First-principles data

1. zinc-blende ZnO, -4.5% biaxial strain in the (110) plane: SCAN (remark: without LO-TO splitting) highest phonon wavenumber at q = 0 (without LO–TO splitting) 438 cm-1; vs expt.: ZnO (P63mc): highest zone-centre phonon 552 cm⁻¹ (the silent B1 mode, at 10 K, by inelastic neutron scattering, on a single crystal)
2. GeSi2C2Sn in Cm: SCAN DOS within ~0.2 eV of E$_F$ 0.051 states/eV per atom